Simulation summary

With r²SCAN, we obtain for alpha-Ca a mean atomic volume of 43 Å³ per atom. Experimentally, it has a volume of 43.93 Å³/atom (298 K, diffraction). With PBE, we obtain for PdCdO3 [Cc] (remark: doubtful: it includes the strain energy of another functional's geometry) a formation enthalpy of -0.4 eV atom⁻¹. Calculations on a neutral H interstitial in BaHCl [P4/nmm] (24-atom cell, from the pure elements) with SevenNet-l3i5 (machine-learned potential) yield an energy of formation of 0.9 eV. Calculations on Nb substituting for Ta in TaWS2Se2 [P3m1] (1 in 4) with PBE+D3(BJ) yield an a of 3.289 Å, a cell parameter along the c axis of 12.38 Å, an average bond length at the dopant site (6 nearest neighbors) of 2.518 Å and a lattice volume change on a per-atom basis of -0.131 %. Calculations on VNiSi [F-43m] with PBE yield a Debye characteristic temperature from elastic data of 502.5 K. With LDA, we obtain for the (110) facet of AuCdSb [F-43m] (slab thickness = 9.4 Å) a surface energy γ of 0.8 J m-2. Calculations on a neutral Au vacancy (next to 6 Ag and 6 Au) in Ag3Au5 [I4/mmm] (32-atom cell) with optB88-vdW yield a near-Fermi-level density of states (DOS, window half-width ≈ 0.4 eV) of 0.259 states/eV per atom. With PBEsol, we obtain for HfZrO4 [I41/a] a mean atomic volume of 11 Å³ per atom. Calculations on Co2Cu [P-3m1] with PBEsol yield a mean Fermi speed of 3.689 10⁵ m/s, a spin polarisation in the vicinity of the Fermi level of -56.02 %, a Voigt–Reuss–Hill shear modulus of 94.22 GPa, a VRH-averaged elastic modulus E of 245.5 GPa, a C11 of 383.2 GPa and a C12 of 147.8 GPa. Calculations on In2Ga2P2SbAs [Cm] with PBEsol yield a formation enthalpy of -0.2 eV atom⁻¹. With PBE0@PBE, we obtain for the (110) facet of 3C-SiC [F-43m] (7.7 Å slab, dangling bonds saturated with H) a calculated minimum direct band gap of 3.812 eV. Experiment gives bulk SiC (3C, F-43m) a smallest direct gap of 5.8 eV (X5v-X1c critical point transition, assigned with band calculation, reflectivity). Calculations on the (0001) facet of phenacite-type Ge3N4 (slab thickness = 7.8 Å) with HSE06@PBE yield an IP of 6.8 eV. Calculations on the (110) surface of cubic K2SiF6 [Fm-3m] (11.5 Å film) with PBEsol yield an EA of 1.4 eV. With SevenNet-0 (machine-learned potential), we obtain for InCu3O2 [R-3m] (remark: doubtful: it relaxed to a cell whose proportions differ from the given one's by over 8%) a softest optical mode frequency at q = 0 (negative if unstable) of 81.44 cm^-1. Calculations on a P substitutional on S in rock-salt CaS (x_P = 12.5%) with PBE yield a net magnetic moment of the simulation cell (spin only) of 0.906 μ_B and a maximum atom-resolved spin moment of 0.419 μ_B. Calculations on a sheet of Zn2PI [R3m] (3 layers) with rev-vdW-DF2 (remark: doubtful: the result may have an error that comes from the set-up or the analysis) yield an IP of 4.2 eV.